Simulation summary

r2SCAN run on RbMgTlF4 in I4mm, -1.2% biaxial strain in the (001) plane finished: atomic volume = 16.1 Å³/atom
PET-OMAD-S (machine-learned potential) run on BaScAgS₂Se in Cmcm, external pressure of 2 GPa finished: atomic volume = 22.3 Å³/atom
HSE06 run on Cu₂ZnBr₄ in P4̄2m, external pressure of 3 GPa finished: atomic volume = 23.9 Å³/atom
PBEsol run on β-tellurium trioxide, uniaxially strained by +1.5% along [0001] finished: atomic volume = 11.7 Å³/atom; vs measured: unstrained TeO3 (R-3c): volume = 11.35 Å³/atom (diffraction)